DFT results

Within HSE06, Bi8PtSi7O28 (P1) is found to have a calculated minimum direct band gap of 1.49 eV.
rhombohedral germanium monotelluride was studied in HSE06, where its calculated minimum direct band gap equals 1.09 eV and its calculated band gap including spin-orbit coupling equals 0.61 eV. In the lab, GeTe (R3m) shows an optical gap of 0.5 eV.
Within HSE06, SrCd2As2 (P-3m1) is found to have a calculated minimum direct band gap of 0.93 eV.
Within r²SCAN+U, orthorhombic Cu₂MoO₄ (Fddd) is found to have a calculated minimum direct band gap of 1.77 eV and a calculated band gap including spin-orbit coupling of 1.68 eV.
Within HSE06, tetragonal Cu₂InAlS₄ (I4̄) is found to have a calculated minimum direct band gap of 2.08 eV and a calculated band gap including spin-orbit coupling of 2.06 eV.
Within HSE06, orthorhombic K₂ZnGe₂O₆ (C222₁) is found to have a calculated minimum direct band gap of 4.81 eV.
Within HSE06, rhombohedral KPrSe₂ (R3̄m) (remark: 4f levels left out) is found to have a calculated minimum direct band gap of 3.25 eV and a calculated band gap including spin-orbit coupling of 2.49 eV.
rhombohedral magnesium thioaluminate (R3̄m) was studied in HSE06, where its calculated minimum direct band gap equals 3.10 eV. When MgAl2S4 (Pnma) is measured, the optical gap is 4.33 eV (at 13 K, by optical absorption, on a single crystal).
Within HSE06, orthorhombic Na₂AuAs (Cmcm) is found to have a calculated minimum direct band gap of 0.82 eV and a calculated band gap including spin-orbit coupling of 0.50 eV.
Within HSE06, Bi4As2Se3 (P-3m1) is found to have a calculated minimum direct band gap of 0.68 eV.
Ti2VO5 (Cmcm) was studied in HSE06, where its calculated minimum direct band gap equals 0.87 eV, its mass per unit volume equals 4.08 g/cm3 and its energy relative to competing phases equals 19 meV per atom.
Within HSE06, rhombohedral Rb₂Pt(BrO₃)₆ (R3̄) is found to have a calculated minimum direct band gap of 4.23 eV.
Within HSE06, rhombohedral CdAl₄As₄Se (R3m) is found to have a calculated minimum direct band gap of 2.37 eV.
tetragonal lead-tin yellow type I (P4₂/mbc) was studied in HSE06, where its calculated minimum direct band gap equals 3.32 eV, its mass per unit volume equals 8.01 g/cm3 and its energy relative to competing phases equals -18 meV per atom.
Within HSE06, triclinic tetravanadium heptoxide (P1̄) is found to have a calculated minimum direct band gap of 2.16 eV, a mass per unit volume of 4.74 g/cm3 and an energy relative to competing phases of 5 meV per atom. Experimentally, it has a band gap of 0.15 eV.
tetragonal CuZn₂AlSe₄ (I4̄2m) was studied in HSE06, where its calculated minimum direct band gap equals 2.25 eV.
Within HSE06, tetragonal yttrium lithium fluoride is found to have a calculated minimum direct band gap of 10.34 eV. Measurements on LiYF4 (I41/a) find a band gap of 10.3 eV (scheelite, single crystal).
tetragonal AgInSiSe₄ (I4̄) was studied in HSE06, where its calculated minimum direct band gap equals 2.26 eV.
trigonal Zn₃In₂S₆ (P3m1) was studied in HSE06, where its calculated minimum direct band gap equals 0.77 eV. Experiment gives Zn3In2S6 (P3m1) a band gap of 2.8 eV (optical absorption).
Within HSE06, triclinic titanium niobium oxide (P1) is found to have a calculated minimum direct band gap of 3.64 eV and a calculated band gap including spin-orbit coupling of 3.63 eV.
cubic magnesium scandium sulfide (Fd3̄m) was studied in HSE06, where its calculated minimum direct band gap equals 2.62 eV. In the lab, it shows a band gap of 3.0 eV (powder, 300 K, optical).
Within HSE06, alpha-tin(II) sulfide (Pnma) is found to have a calculated minimum direct band gap of 1.32 eV. Experiment gives it a smallest direct gap of 1.3 eV (orthorhombic, bulk).
Within HSE06, tetragonal ordered Mg₀.₇₅Cd₀.₂₅S (I4̄2m) is found to have a calculated minimum direct band gap of 3.86 eV.
Within HSE06, monoclinic Tl₃YS₃ (P2₁/m) is found to have a calculated minimum direct band gap of 2.33 eV, a calculated band gap including spin-orbit coupling of 1.77 eV, a mass per unit volume of 6.25 g/cm3 and an energy relative to competing phases of -18 meV per atom.